Calculated properties

Task: estimate the MACE-MPA-0+D3(BJ) (machine-learned potential) result for In3AlO6 (Cm).
Answer: formation energy -2.05 eV per atom

Q: What does PET-OMat-S (machine-learned potential) give for In₆AlP₃Sb₄ (R3m) (pressurized to 1 GPa)?
A: The volume is 30.5 Å³ per atom.

Q: What does SCAN give for ScCu2GaO4 (P312)?
A: The computed band gap is 1.90 eV.

Task: estimate the PBE+D3(BJ) result for 3C-silicon carbide (F4̄3m).
Answer: volume 10.3 Å³ per atom
Experiment gives SiC (F-43m) a volume of 10.35 Å³/atom (diffraction).

Q: What does Stillinger-Weber (force field) give for wurtzite ZnS (P63mc) (+2.4% uniaxial strain along [11-20])?
A: The lowest optical phonon at the zone centre (negative if imaginary) is 84.34 cm⁻¹.

Task: estimate the PET-MAD-S 1.6+D3(BJ) (machine-learned potential) result for BiSb3Se3Te3 (R3m).
Answer: bulk modulus 32 GPa

Q: What does optB86b-vdW give for AgCu₃Ni₂Sn₂ (Amm2) (under biaxial strain of +1.5% in the (010) plane)?
A: The density of states within about 0.2 eV of the Fermi level is 0.464 states/eV per atom.

Q: What does optB88-vdW give for CoTi₂ (Fm3̄m)?
A: The bulk modulus is 139 GPa.

Q: What does DFT-PBEsol give for a sheet of TaWS4 (on the lattice of TaWSe4)?
A: The density of states within about 0.2 eV of the Fermi level is 0.355 states/eV per atom.

Task: estimate the mBJ result for dolomite (CaMgC₂O₆) (remark: doubtful).
Answer: hole mass (harmonic mean over directions) 6.189 m_e

Task: estimate the DFT-PBE result for TaW₂ (Fmmm).
Answer: volume 16.7 Å³ per atom

Q: What does r2SCAN+rVV10 give for ZnSiSb₂ (I4̄2d)?
A: The computed smallest direct gap is 0.706 eV.

Task: estimate the DFT-PBE result for a freestanding sheet of indium monoselenide.
Answer: electron affinity 3.70 eV

Q: What does SevenNet-l3i5 (machine-learned potential) give for tantalum arsenide (F4̄3m)?
A: The volume is 24.6 Å³ per atom.

Task: estimate the DFT-PBE result for MgCu2SiO4 (P-3m1) (at 2 GPa).
Answer: lattice constant a 2.936 Å, lattice constant c 11.63 Å, density 4.655 g/cm³, mean distance to the nearest neighbour 1.854 Å, shortest distance from Mg to its first shell of neighbours 2.028 Å and longest distance from Mg to its first shell of neighbours 2.028 Å

Q: What does CHGNet 0.3.0 (machine-learned potential) give for pyrochlore calcium pyrotantalate (under biaxial strain of -0.75% in the (111) plane)?
A: The volume is 13.2 Å³ per atom.
Experiment gives unstrained Ca2Ta2O7 (Fd-3m) a volume of 12.67 Å³/atom (diffraction).